In the lab, MnLiPO4 (Pnma) shows a volume of 10.81 Å³/atom (diffraction). lithiophilite (MnLiPO4) was studied in r²SCAN+U, where its cell volume per atom equals 10.8 Å3/atom. Within r²SCAN+rVV10, GaCu3K2Se4 (C222) is found to have a cell volume per atom of 21.5 Å3/atom. Pt2AgSe2S2 (P2/m) was studied in r²SCAN+rVV10, where its cell volume per atom equals 20.2 Å3/atom. As measured, BaHgO2 (P6322) has a volume of 20.59 Å³/atom (diffraction). BaHgO2 (R-3m) was studied in r²SCAN+rVV10, where its cell volume per atom equals 23.4 Å3/atom. Within hybrid DFT (HSE06), In2CaO4 (Fd-3m) is found to have a cell volume per atom of 14.2 Å3/atom. Within DFT (r2SCAN), Co2NbB (Pnma) is found to have a cell volume per atom of 10.6 Å3/atom. In the lab, Sm4O4Se3 (Amm2) shows a volume of 19.02 Å³/atom (293 K, diffraction). Sm4O4Se3 (Amm2) was studied in r²SCAN+rVV10, where its cell volume per atom equals 18.9 Å3/atom. In experiments on SrCu2GeS4 (P32), the volume is 20.81 Å³/atom (diffraction). SrCu2GeS4 (P3221) was studied in r²SCAN+rVV10, where its cell volume per atom equals 20.4 Å3/atom. Measurements on InTiCu2 (Fm-3m) find a volume of 15.05 Å³/atom (diffraction). Within DFT (r2SCAN), L21 InTiCu2 is found to have a cell volume per atom of 14.9 Å3/atom. Al2Zn3SeS5 (R3) was studied in r²SCAN+rVV10, where its cell volume per atom equals 20.9 Å3/atom. Within r²SCAN+rVV10, c-Na3PSe4 is found to have a cell volume per atom of 23.8 Å3/atom. Within DFT (r2SCAN), Ti3MgLa2Ca2O12 (P1) is found to have a cell volume per atom of 11.7 Å3/atom. Mg2SrAs2 (P-3m1) was studied in r²SCAN+rVV10, where its cell volume per atom equals 24.8 Å3/atom. Sr5Sb2O2 (Ima2) was studied in r²SCAN+rVV10, where its cell volume per atom equals 29.2 Å3/atom. BaMn2Bi2 (P-3m1) was studied in DFT (r2SCAN), where its cell volume per atom equals 32.3 Å3/atom. Within DFT (r2SCAN), AgSbTe (C2/m) is found to have a cell volume per atom of 29.6 Å3/atom. Within DFT (r2SCAN), Ga2Mg4N (I41/amd) is found to have a cell volume per atom of 16.0 Å3/atom. In the lab, AlScO3 (Pnma) shows a volume of 9.30 Å³/atom (diffraction). AlScO3 perovskite (Pnma) was studied in r²SCAN0, where its cell volume per atom equals 9.1 Å3/atom. Experiment gives Al2MgS4 (Pnma) a volume of 19.10 Å³/atom (diffraction). Within r²SCAN+rVV10, Al2MgS4 (P-3m1) is found to have a cell volume per atom of 20.5 Å3/atom. Within DFT (r2SCAN), ordered ZnTe0.8Se0.2 (I-4) is found to have a cell volume per atom of 27.3 Å3/atom. Within DFT (r2SCAN), Ca2TiO4 (P4122) is found to have a cell volume per atom of 13.5 Å3/atom. Tl3CdCa4 (I4/mmm) was studied in DFT (r2SCAN), where its cell volume per atom equals 28.4 Å3/atom. Al6Pd5 (P-3m1) was studied in DFT (r2SCAN), where its cell volume per atom equals 15.0 Å3/atom. SiTeS (P21/c) was studied in vdW-DF-cx, where its cell volume per atom equals 28.2 Å3/atom. Mg2Ga2Te5 (C2) was studied in hybrid DFT (HSE06), where its cell volume per atom equals 33.2 Å3/atom. Lu5Co2B6 (R-3m) was studied in DFT (r2SCAN), where its cell volume per atom equals 14.1 Å3/atom. Pd5TlP (P4/mmm) was studied in DFT (r2SCAN), where its cell volume per atom equals 15.9 Å3/atom. Within r²SCAN+rVV10, ordered CuInTe1.5S0.5 (C2) is found to have a cell volume per atom of 27.4 Å3/atom. CdCaGe (P-62m) was studied in DFT (r2SCAN), where its cell volume per atom equals 22.9 Å3/atom. Al3Mn (I4/mmm) was studied in revTPSS, where its cell volume per atom equals 13.8 Å3/atom. Within r²SCAN+U, FeCa3Ge2O8 (Pmc21) is found to have a cell volume per atom of 13.6 Å3/atom. RhGeTe (Pbca) was studied in r²SCAN+rVV10, where its cell volume per atom equals 19.6 Å3/atom.